Calculated properties

CsYSSe in R3m / HSE06 / calculated VBM–CBM gap 2.90 eV
MgGeN2 in I-42d / HLE17 / calculated VBM–CBM gap 3.18 eV; vs lab value: MgGeN2 (Pna21): band gap = 4.28 eV (film, optical transmittance)
ZrZn₆ intermetallic in Fm-3m / MS-PBEl / calculated VBM–CBM gap 0.00 eV
MgZn₃S₂Se₂ in Fmm2, lattice fixed to that of MgCd₃S₂Se₂ / B3PW91 / calculated VBM–CBM gap 2.49 eV
magnesium nickel oxide (MgNiO₂) in P4/mmm / OFR2 / calculated VBM–CBM gap 0.00 eV
tantalum selenide (TaSe₂) in R-3m, (0001) in-plane biaxial strain of +1% / HISS / calculated VBM–CBM gap 0.00 eV; vs lab value: unstrained TaSe2 (phase not stated): band gap = 0 eV (a metal, no gap)
HfSn2O6 in P-31m / LC-ωPBE / calculated VBM–CBM gap 10.66 eV
In₂Sb₂Te₃SSe₂ in Pm / r2SCAN+D3(BJ) / calculated VBM–CBM gap 0.16 eV
MoWV₈ intermetallic in P-1 / AM05 / calculated VBM–CBM gap 0.00 eV
Ga₂Al₂BSb₅ in R3m / LDA / calculated VBM–CBM gap 0.00 eV
KHS in P21/m, -1.2% biaxial strain in the (001) plane / HSE06 / calculated VBM–CBM gap 4.45 eV
lutetium scandium indium nitride (LuScIn₂N₄) in I4/mmm, P = 8 GPa / HSE06 / calculated VBM–CBM gap 1.46 eV